First-principles data

GGA-PBEsol gives GeNiRuSi in P2₁ a G_VRH of 90.23 GPa, an E_VRH of 235.9 GPa and a ν_H of 0.307. GGA-PBEsol predicts that HgTe in F4̄3m (remark: doubtful) has a G_VRH of 11.49 GPa, an E_VRH of 31.59 GPa, an elastic stiffness coefficient c11 of 50.21 GPa, an elastic stiffness coefficient c12 of 37.95 GPa, an elastic stiffness coefficient c44 of 17.47 GPa and a ν_H of 0.375. In the lab, it shows a shear modulus of 14.7 GPa, a Young's modulus of 39.4 GPa (290 K, Hill average from single-crystal stiffnesses), a C11 of 53.86 GPa (single crystal, 290 K, ultrasonic), a C12 of 38.1 GPa (zincblende, 290 K), a C44 of 21.1 GPa (single crystal) and a Poisson's ratio of 0.35 (290 K, Hill average from single-crystal stiffnesses). PET-OMat-S+D3(BJ) (machine-learned potential) gives In5GaSe5S in Cm a G_VRH of 16.06 GPa, an E_VRH of 40.56 GPa and a ν_H of 0.263. r²SCAN predicts that scheelite-type BaWO4 in I41/a has a G_VRH of 26.27 GPa, an E_VRH of 69.26 GPa, an elastic stiffness coefficient c11 of 99.08 GPa, an elastic stiffness coefficient c12 of 57.44 GPa, an elastic stiffness coefficient c13 of 44.29 GPa and an elastic stiffness coefficient c33 of 85.59 GPa. PET-OMat-S (machine-learned potential) predicts that Br₃Fe₄P₃Sr₂ in Amm2 has a G_VRH of 13.32 GPa, an E_VRH of 35.67 GPa, a highest Gamma-point phonon wavenumber of the calculated cell of 376.8 cm^-1, a ν_H of 0.339, a longitudinal wave velocity of the polycrystalline aggregate of 3.468 km s⁻¹ and a polycrystalline shear wave velocity of 1.711 km s⁻¹. GGA-PBEsol predicts that Cl₆CsPdRb in F4̄3m has a G_VRH of 7.09 GPa, an E_VRH of 17.87 GPa, a highest Gamma-point phonon wavenumber of the calculated cell of 339.9 cm^-1, a mixing enthalpy with respect to Fm3̄m Cs₂PdCl₆ and Fm3̄m Rb₂PdCl₆ of 2.399 meV atom⁻¹, a ν_H of 0.260 and a longitudinal wave velocity of the polycrystalline aggregate of 2.481 km s⁻¹. PET-OMAD-S (machine-learned potential) gives Cd2HgZnS2Se2 in Aem2 a G_VRH of 17.92 GPa, an E_VRH of 48.73 GPa, a highest Gamma-point phonon wavenumber of the calculated cell of 284.6 cm^-1, a mixing enthalpy with respect to Pmm2 Cd₃ZnS₂Se₂ and Pmm2 Hg₃ZnS₂Se₂ of 1.553 meV atom⁻¹, a ν_H of 0.360 and a longitudinal wave velocity of the polycrystalline aggregate of 3.718 km s⁻¹. SevenNet-0 (machine-learned potential) predicts that AlIn₃O₆ in R3 has a G_VRH of 64.17 GPa, an E_VRH of 169.8 GPa, an elastic stiffness coefficient c11 of 278.1 GPa, an elastic stiffness coefficient c12 of 141.5 GPa, an elastic stiffness coefficient c13 of 103.7 GPa and an elastic stiffness coefficient c33 of 212.4 GPa. PET-OMAD-S (machine-learned potential) predicts that AsCa₄In₄Sb₃ in R3m has a G_VRH of 28.63 GPa, an E_VRH of 68.94 GPa, an elastic stiffness coefficient c11 of 68.99 GPa, an elastic stiffness coefficient c12 of 20.48 GPa, an elastic stiffness coefficient c13 of 23.12 GPa and an elastic stiffness coefficient c33 of 79.04 GPa. PET-OMat-S (machine-learned potential) gives GaIn₃NSb₃ in Pm a G_VRH of 17.54 GPa, an E_VRH of 46.46 GPa, a highest Gamma-point phonon wavenumber of the calculated cell of 492.5 cm^-1 and a mixing enthalpy with respect to Pm In₃GaN₄ and Pm In₃GaSb₄ of 152.7 meV atom⁻¹. PET-MAD-S 1.6+D3(BJ) (machine-learned potential) predicts that CdCl₆Ti in C2 has a G_VRH of 7.91 GPa, an E_VRH of 20.24 GPa and a ν_H of 0.279. PET-MAD-S 1.6+D3(BJ) (machine-learned potential) gives Cd₄STe₅Zn₂ in P1 a G_VRH of 16.90 GPa, an E_VRH of 45.09 GPa, a highest Gamma-point phonon wavenumber of the calculated cell of 281.2 cm^-1, a mixing enthalpy with respect to C2 Cd₂ZnTe₃ and C2 Cd₂ZnS₃ of 17.71 meV atom⁻¹, a ν_H of 0.334 and a longitudinal wave velocity of the polycrystalline aggregate of 3.449 km s⁻¹. PET-MAD-S 1.6 (machine-learned potential) gives N₅Ti₃Zr₂ in C2/m a G_VRH of 142.4 GPa and an E_VRH of 355.2 GPa. PET-OMat-S (machine-learned potential) gives GeBi2Se2Te2 in R-3m a G_VRH of 15.93 GPa, an E_VRH of 43.12 GPa, an elastic stiffness coefficient c11 of 73.08 GPa, an elastic stiffness coefficient c12 of 36.99 GPa, an elastic stiffness coefficient c13 of 39.39 GPa and an elastic stiffness coefficient c33 of 63.44 GPa. GGA-PBEsol gives BrCl₂Li₃ in I4/mmm a G_VRH of 21.99 GPa, an E_VRH of 54.11 GPa, an elastic stiffness coefficient c11 of 63.28 GPa, an elastic stiffness coefficient c12 of 17.72 GPa, an elastic stiffness coefficient c13 of 19.32 GPa and an elastic stiffness coefficient c33 of 62.11 GPa. GFN1-xTB (tight binding) predicts that Si₅Sn₃ in Pm has a G_VRH of 27.89 GPa and an E_VRH of 74.32 GPa.